DFT results

rocksalt sodium iodide, substitutional Te on the I site (Te_{I}), 12.5% Te-doped / PBEsol / net spin moment of the cell 1 μB / largest spin moment on one atom 0.391 μB
Si₂CGe (P3m1), neutral Si vacancy (V_{Si}) (site 3 of 6), 36-atom cell, μ_i = μ_i(pure element) / AM05 (remark: doubtful: it includes the strain energy of another functional's geometry) / formation energy -1.96 eV
silver aluminum sulfide (AgAlS₂) (P3m1), (11-20) facet, 12.2 Å slab / r2SCAN / ionization potential 6.02 eV
(101) NiCo₂Si₆ surface (I4/mmm), 3.7 Å slab / PET-OMat-S (machine-learned potential) / surface energy 1.53 J/m²
(101) L10 FeNi surface, 12.3 Å slab / revPBE / work function 4.74 eV
SnZrS₂Se₂ (Pm) / PET-OMAD-S+D3(BJ) (machine-learned potential) / bulk modulus 43 GPa
Bi₂Sb₂Se₃Te₃ (Cm), nanosheet, layer count 2 / HSE06@PBE (remark: doubtful) / electron affinity 4.74 eV
tantalum pentoxide (Ta₂O₅) (Cmmm), (010) facet, 13.0 Å slab / HSE06@PBE / calculated smallest direct gap 3.872 eV [measured: bulk Ta2O5 (Amm2): band gap = 4.0 eV (powder, diffuse reflectance)]
SnCuO₂ (P4mm), nanosheet, layer count 2 / PBE (remark: doubtful) / work function 4.76 eV
(110) rocksalt potassium chloride surface, 6.6 Å slab / LDA / electron affinity 1.15 eV [measured: KCl (Fm-3m): electron affinity = 0.413 eV]
(11-20) Zn₃Cd₂S₃Te₂ surface (R3m), 8.2 Å slab / PBEsol / electron affinity 3.85 eV
TaNb3O8 (Cmmm), N substituting for O (site 2 of 3), 1 in 16 / PBE / density of states within about 0.4 eV of the Fermi level 0.452 states/eV per atom
Ca8SCl15 (Cm), middle pair / MACE-MPA-0 (machine-learned potential) (remark: doubtful: it includes the strain energy of another functional's geometry) / interaction energy of the pair (negative for attraction) -0.903 eV
(10-10) VZr₂N₃ surface (P-3m1), 8.1 Å slab / PET-OMat-S (machine-learned potential) / surface energy 2.15 J/m²
Ge₂SbBiS₅ (P3m1) / rev-vdW-DF2 / lattice constant a 3.913 Å / lattice constant c 15.57 Å / density 5.118 g/cm³ / mean distance to the nearest neighbour 2.712 Å / mean spacing of the layers 15.57 Å
(0001) Sn₃Pt₂ surface (P6₃/mmc), 6.5 Å slab / PBEsol / mean distance to the nearest neighbour 2.696 Å / distance between the film's outermost nuclei 4.423 Å / shortest distance between two atoms 2.655 Å
InScGa₂N₄ (Pmmm) / PW91 / density of states within about 0.4 eV of the Fermi level 0.064 states/eV per atom
Cd3S2Se (P3m1), Mn substituting for Cd (site 5 of 6), 1 in 18 / SevenNet-l3i5+D3(BJ) (machine-learned potential) / substitution energy 0.17 eV
CuO (P42/mmc) / r2SCAN / density of states within about 0.2 eV of the Fermi level 0.554 states/eV per atom / mean Fermi velocity 2.951 10⁵ m/s
(100) SnSrP surface (P4/nmm), 6.5 Å slab / PBEsol / density of states within about 0.2 eV of the Fermi level 0.252 states/eV per atom
(010) GeSn₂N₄ surface (P2₁/m), 5.0 Å slab / RPBE (remark: doubtful: it includes the strain energy of another functional's geometry) / surface energy 1.29 J/m²
layered hexagonal AlN (P63/mmc), neutral H interstitial, 48-atom cell / r2SCAN / net spin moment of the cell 1 μB / largest spin moment on one atom 0.251 μB
Ti₂CSn MAX phase, substitutional Sb on the Sn site (Sb_{Sn}), +1.6% biaxial strain in the (0001) plane (indexed on the ordered cell), 1 in 8 / MACE-MPA-0 (machine-learned potential) / substitution energy -0.07 eV
W3Mo2 (Fmmm), (010) surface, 6.7 Å film / PBEsol / mean distance to the nearest neighbour 2.663 Å / distance between the film's outermost nuclei 4.316 Å / shortest distance between two atoms 2.655 Å
(11-20) Au₂Ba surface (P6/mmm), 9.6 Å slab / LDA / work function 3.55 eV
KBiS2 (R-3m) / PBE / calculated widest gap near the Fermi level 1.431 eV / calculated gap between filled and empty levels 1.431 eV [measured: band gap = 1.55 eV (powder, diffuse reflectance)]
Zn₂PBr (P3m1) / PBE+D3(BJ) (remark: doubtful) / elastic constant C44 6.26 GPa / Poisson's ratio (Hill average) 0.354
1T-hafnium disulfide / PBE+D3(BJ) / mean electron effective mass 0.55 electron masses
Be₃BaO₄ (P-62c), neutral Be vacancy (V_{Be}) (4-fold site), 64-atom cell, μ_i = μ_i(pure element) / PET-OMat-S (machine-learned potential) / formation energy 6.96 eV
(100) Ni₂CoSi₆ surface (Immm), 7.6 Å slab / PBE (remark: doubtful) / density of states within about 0.2 eV of the Fermi level 0.255 states/eV per atom
PtSn₃Se₈ (R-3m) / WC / mean electron effective mass 0.50 electron masses
NbTaC₂ (P-6m2) / PBEsol (remark: without LO-TO splitting) / highest zone-center phonon frequency 696 cm⁻¹